Computed values

PdTe$_3$Se$_2$ in P2/m, No. 10 was studied in PET-OMAD-S (machine-learned potential), where its Debye temperature Θ$_D$ from the average sound velocity equals 187.9 K.
CaRuO4 in I41/a (-0.5% biaxial strain in the (001) plane) was studied in MACE-MPA-0 (machine-learned potential), where its lowest optical phonon frequency at Γ (imaginary shown as negative) equals 71.24 1/cm.
SnBa$_2$OS$_3$ in Immm, No. 71 was studied in DFT (r2SCAN), where its lowest optical phonon frequency at Γ (imaginary shown as negative) equals -41.39 1/cm.
GeSiC2 in P-4m2 (-1.2% biaxial strain in the (001) plane) was studied in DFT (PBEsol), where its E$_{strain}$ equals 4.106 meV per atom and its average in-plane stress (σ$_{xx}$ + σ$_{yy}$)/2 (tensile > 0) equals -4.959 GPa.
Fr₂RbBiH₂F₄ in I4/mmm was studied in DFT (PBEsol) (remark: without LO-TO splitting), where its maximum zone-center phonon frequency (no LO-TO splitting) equals 1240 1/cm.
Bi$_2$KCsO$_5$ in P1, No. 1 was studied in DFT (PBEsol), where its one-third of the trace of the high-frequency dielectric tensor equals 4.597 and its static refractive index n(0) averaged over directions equals 2.144.
Within r2SCAN0, AlIn$_2$As$_2$Sb in I$\bar{4}$m2, No. 119 is found to have a calculated E$_g$ (direct) of 1.587 eV.
Within DFT (PBEsol), AlZrN$_2$ in I4$_1$/amd, No. 141 (in the unit cell of NbAlN$_2$) is found to have a calculated energy gap of 0.00 eV.
Ge3SnC4 in P-6m2 was studied in rev-vdW-DF2, where its formation enthalpy equals 1.07 eV per atom.
Within DFT (r2SCAN), Zn$_3$HgS$_2$Se$_2$ in Pm, No. 6 (uniaxially strained by +1% along [100]) is found to have an atomic volume of 22.7 Å³ per atom.
Within hybrid DFT (HSE06), TaSc$_2$Mg in Cmmm, No. 65 (remark: without LO-TO splitting) is found to have a maximum zone-center phonon frequency (no LO-TO splitting) of 204 1/cm.
Within GAM, CdHg3Te4 in R3m (at 0.5 GPa) (remark: without LO-TO splitting) is found to have a maximum zone-center phonon frequency (no LO-TO splitting) of 129 1/cm.
Sc$_4$As$_3$Se in Cmmm, No. 65 was studied in rev-vdW-DF2, where its atomic volume equals 20.3 Å³ per atom.
Zn$_4$Cd$_2$SeTe$_5$ in P3m1, No. 156 was studied in DFT (PBEsol), where its lowest optical phonon frequency at Γ (imaginary shown as negative) equals 21.46 1/cm, its Tr(κ$_L$)/3 at room temperature equals 3.232 W m⁻¹ K⁻¹, its lattice contribution to the thermal conductivity normal to the c axis at room temperature equals 3.534 W m⁻¹ K⁻¹ and its isotopically pure lattice thermal conductivity κ$_{pure}$ at room temperature, averaged over x, y and z equals 3.286 W m⁻¹ K⁻¹.
NiPd$_5$ in P4/mmm, No. 123 was studied in DFT (PBEsol), where its calculated density equals 11.74 g/cc, its average nearest-neighbor distance ⟨d$_{NN}$⟩ equals 2.640 angstrom, its a-axis length equals 2.714 angstrom, its c equals 11.34 angstrom and its mean distance between the palladium site and the 12 closest atoms equals 2.719 angstrom.
Na$_2$SiTeO$_6$ in R3, No. 146 was studied in DFT (LDA), where its calculated energy gap equals 3.34 eV.
Within PET-MAD-S 1.6 (machine-learned potential), Au$_2$Ca$_2$AsP in P3m1, No. 156 (shear strain of +1.8% between the [0001] and [11$\bar{2}$0] directions) (remark: doubtful) is found to have an E$_{strain}$ of 0.546 meV per atom and a σ$_{shear}$ of 0.458 GPa.
Within DFT (PBEsol), chalcopyrite SnMgP$_2$ (uniaxial [110] strain of +3.6%, laterally clamped) (remark: without LO-TO splitting) is found to have a maximum zone-center phonon frequency (no LO-TO splitting) of 339 1/cm.
SnSiGe2 in Pmc21 was studied in MACE-MPA-0 (machine-learned potential), where its atomic volume equals 25.1 Å³ per atom.
MoSn2Se6 in C2/m was studied in rVV10, where its atomic volume equals 25.4 Å³ per atom.
Within SOGGA, Ga$_2$In$_3$AsSb$_4$ in R3m, No. 160 (uniaxial [0001] strain of -2.25%, laterally clamped) is found to have a lowest optical phonon frequency at Γ (imaginary shown as negative) of 23.96 1/cm.
Within EAM (force field), MoW$_4$ in Fmmm, No. 69 (uniaxially strained by +0.8% along [010]) (remark: without LO-TO splitting) is found to have a maximum zone-center phonon frequency (no LO-TO splitting) of 254 1/cm.
Within PET-OMat-S (machine-learned potential), RhHf in Cmcm, No. 63 (remark: without LO-TO splitting) is found to have a maximum zone-center phonon frequency (no LO-TO splitting) of 183 1/cm.
Within vdW-DF, Mg$_2$SiTe$_2$Se$_2$ in Fmm2, No. 42 is found to have an atomic volume of 32.5 Å³ per atom.
Within MACE-MPA-0 (machine-learned potential), Al$_3$MnTiHf$_2$ in P6mm, No. 183 (uniaxially strained by +1% along [11$\bar{2}$0]) is found to have a lowest optical phonon frequency at Γ (imaginary shown as negative) of 99.24 1/cm.
Within r2SCAN+rVV10, InGa4Sb5 in I-4 is found to have a direction-averaged hole mass m$_h$ (harmonic mean) of 0.058 mₑ.
high-temperature hexagonal Al$_2$BaO$_4$ (uniaxial [1$\bar{1}$00] strain of +1.5%, laterally clamped) was studied in DFT (r2SCAN), where its E$_{strain}$ equals 1.519 meV per atom and its applied uniaxial stress (σ > 0 for tension) equals 2.154 GPa.
AuIrHf$_4$ in P4/mmm, No. 123 (uniaxial [001] strain of +3%, laterally clamped) was studied in DFT (PBEsol) (remark: without LO-TO splitting), where its maximum zone-center phonon frequency (no LO-TO splitting) equals 167 1/cm.
TaNbMo2 in P4/mmm was studied in DFT (PBEsol), where its electrical resistivity at 300 K equals 4.4 μΩ-cm.
IrNiPb4 in P4/mmm was studied in DFT (r2SCAN), where its DOS within ~0.2 eV of E$_F$ equals 0.435 states/eV per atom.
Within hybrid DFT (HSE06), CoCu$_8$ in I4/mmm, No. 139 is found to have a DOS within ~0.2 eV of E$_F$ of 0.258 states/eV per atom, a spin polarization near the Fermi level of -7.43 % and a highest spin moment of any atom of 2.001 μ_B.
Within vdW-DF3-opt1, graphite (C) in P63/mmc (-1% uniaxial strain along [1-100]) is found to have an atomic volume of 8.6 Å³ per atom. Experiment gives unstrained C (P63/mmc) a volume of 8.82 Å³/atom (diffraction).